Simulation summary

## cubic BaFeO3 [Pm-3m], -1.2% uniaxial strain along [111]
HSE06 results
net magnetization: 0.80 Bohr magnetons per atom
experimental value: unstrained BaFeO3 (cubic perovskite, Pm-3m): saturation moment per atom 0.7 μB (powder, in a saturating field, magnetisation)

## trigonal ordered TiSSe₀.₇₅Te₀.₂₅ [P3m1]
mBEEF results
remark: doubtful: it includes the strain energy of another functional's geometry
formation energy per atom: -1.22 eV atom⁻¹

## C15 PuNi2 [Fd-3m]
HSEsol results
N(E) within ~0.2 eV of EF: 0.628 states/eV per atom
spin polarization P close to the Fermi level: 78.06 %
highest spin magnetic moment among all atomic sites: 5.008 μ_B

## orthorhombic Co₂InAg₃Au₄ [Amm2]
PBEsol results
remark: not the ground state
formation energy per atom: 0.07 eV atom⁻¹

## orthorhombic In₄GaB₂P₇ [Imm2]
r2SCAN results
optical transition energy (median): 4.471 eV

## trigonal YLuTi₂O₆ [P3̄m1]
r2SCAN results
reflectance (589 nm): 22.58 %
n at 589 nm: 0.945
imaginary part of the refractive index at 589 nm: 1.049
n at 193 nm: 2.343
imaginary part of the refractive index at 193 nm: 0.691

## Ge2TeS3 [C2], -1% uniaxial strain along [010]
PBEsol results
average electron effective mass: 0.50 mₑ

## monoclinic TiRh₂Al₅ [Cm], +1.6% axial strain along [001] at fixed cross-section
HSE03+SOC results
N(E) within ~0.2 eV of EF: 0.409 states/eV per atom

## Zr6CN4O [C2], +3% biaxial strain in the (001) plane
HSE06 results
average volume per atom: 12.6 Å^3/atom

## orthorhombic Ti₇W₅ [Cmmm], under biaxial strain of -1.5% in the (001) plane
PBEsol results
average volume per atom: 15.7 Å^3/atom

## orthorhombic Ta₂NbWSe₈ [Pmm2]
PBEsol results
N(E) within ~0.4 eV of EF: 0.588 states/eV per atom

## tetragonal Mn₄FePtNi₄ [P4mm], +1.6% (001) biaxial strain, out-of-plane dimension fixed
optB88-vdW results
N(E) within ~0.2 eV of EF: 0.829 states/eV per atom
spin polarization P close to the Fermi level: -30.87 %
highest spin magnetic moment among all atomic sites: 3.437 μ_B

## cotunnite-type cadmium(II) fluoride, +3% (010) biaxial strain, out-of-plane dimension fixed
HSE06+BSE results
n(589 nm) with excitonic effects: 1.721
experimental value: unstrained CdF2 (Fm-3m): refractive index 1.56 (at 589 nm, 298 K)

## tetragonal ordered Mg₀.₂₅Zn₀.₂₅Hg₀.₅Te [I4̄2m]
optB88-vdW results
formation energy per atom: -0.41 eV atom⁻¹

## orthorhombic HfV₃CN₂ [Imm2], at the lattice parameters of HfNb₃CN₂
PBEsol results
N(E) within ~0.2 eV of EF: 0.725 states/eV per atom

## TiSSe [Cm], on the lattice of VSSe
r²SCAN+D3(BJ) results
average nearest-neighbor distance ⟨dNN⟩: 2.422 Å
⟨dNN⟩ (Ti site, 6-fold coordination): 2.455 Å

## Hf4Ta4Ti7Mn [P-43m], on the lattice of Hf4Ta4MnRu7
HSE06 results
N(E) within ~0.4 eV of EF: 1.075 states/eV per atom

## Cu3PO4 [P-3m1]
MACE-MPA-0 (machine-learned potential) results
remark: doubtful: it includes the strain energy of another functional's geometry
formation energy per atom: -1.23 eV atom⁻¹

## tetragonal BaAu₂Al₂ [P4/nmm], at a pressure of 0.5 GPa
PBEsol results
average volume per atom: 22.1 Å^3/atom

## cubic VBiO₃ [Pm3̄m], at the lattice parameters of AlBiO₃
LDA (VWN) results
N(E) within ~0.2 eV of EF: 0.489 states/eV per atom
highest spin magnetic moment among all atomic sites: 0.000 μ_B

## orthorhombic lithium trisilicate (Li₂Si₃O₇) [Pbcm], -1.6% [100] uniaxial strain
HSE06 results
unit cell dimension a: 5.892 Å
cell length b: 4.907 Å
length of lattice vector c: 19.80 Å
D_calc: 2.438 g/cc
average nearest-neighbor distance ⟨dNN⟩: 1.652 Å
shortest bond length from O to its first coordination sphere: 1.577 Å
experimental value: Li2Si3O7 (Pbcm): a = 5.997, b = 4.869, c = 19.648 Å (298 K, diffraction, on the paper's own axes)

## tetragonal Hf₃VRh₄ [I4/mmm], at the lattice parameters of Nb₃VRh₄
HISS results
calculated energy band gap: 0.00 eV

## tetragonal nickel niobate (NiNb₂O₆) [P4₂/mnm]
r²SCAN+rVV10 results
average volume per atom: 11.2 Å^3/atom
experimental value: NiNb2O6 (Pbcn): volume 11.16 Å³/atom (diffraction)

## monoclinic Hf₂N₂O [C2/m], under biaxial strain of +2% in the (001) plane
r2SCAN results
average volume per atom: 12.0 Å^3/atom